First-principles data

formula  space group  case  method  remark  result  experimental value
corundum-type gallium sesquioxide  -  uniaxially strained by +2% along [0001]  LDA  -  mh* (harmonic average over directions) 1.273 m_e  -
BNT  P4/mmm  -  LDA  doubtful  mh* (harmonic average over directions) 1.481 m_e  -
wurtzite indium monophosphide  -  uniaxial [0001] strain of +4.5%, laterally clamped  r2SCAN  -  mh* (harmonic average over directions) 0.155 m_e; ΔE vs. the undeformed cell 20.85 meV per atom; uniaxial stress σ (positive in tension) 5.543 GPa  InP (P63mc): hole mass = 0.81 m_e (nanostructure, along c, magneto-photoluminescence up to 29 T)
CaGaGeH  P3m1  (0001) biaxial strain, ε∥ = +2%, ε⊥ = 0  PBE  -  mh* (harmonic average over directions) 0.117 m_e; ΔE vs. the undeformed cell 6.964 meV per atom; average of the two in-plane principal stresses (tension taken as positive) 3.068 GPa  -
copper indium scandium oxide Cu2InScO4  P2/m  -  PW91  doubtful  mh* (harmonic average over directions) 4.259 m_e  -
gallium aluminum phosphide GaAl5P6  Cm  -  r2SCAN  -  mh* (harmonic average over directions) 0.339 m_e  -
Li4ZrTiSi2O10  P4mm  (001) in-plane biaxial strain of -2.4%  RPBE  -  mh* (harmonic average over directions) 1.701 m_e  -
Pb3ZnS2Se2  Cm  -  r2SCAN+rVV10  -  mh* (harmonic average over directions) 0.625 m_e  -